With PET-OMat-S+D3(BJ) (machine-learned potential), we obtain for ordered W0.5Mo0.5S2 (P-6m2) (-1% (0001) biaxial strain) a cell volume per atom of 17 A^3/atom.

With PET-MAD-S 1.6 (machine-learned potential), we obtain for CSiO4 (Imm2) (at 7.5 GPa) a cell volume per atom of 11 A^3/atom.

With PBE+D3(BJ), we obtain for WSSe (P-6m2) (+1.6% (0001) biaxial strain) a cell volume per atom of 19 A^3/atom.

With PBEsol, we obtain for Co3Ni2Si10 (C2/m) (uniaxial [100] strain of -3%) a cell volume per atom of 12 A^3/atom.

Calculations on ordered InTe0.5Se0.5 (R3m) with PBE+D3 yield a cell volume per atom of 33 A^3/atom.

Calculations on SrAl2SnO6 (R32) with PBEsol yield a cell volume per atom of 10 A^3/atom.

With PBE+D3(BJ), we obtain for ordered InSe0.75S0.25 (P-6m2) a cell volume per atom of 29 A^3/atom.

With PW91, we obtain for wurtzite indium(III) nitride (-0.5% (11-20) biaxial strain) a cell volume per atom of 16 A^3/atom. As measured, unstrained InN (P63mc) has a volume of 15.39 Å³/atom (diffraction).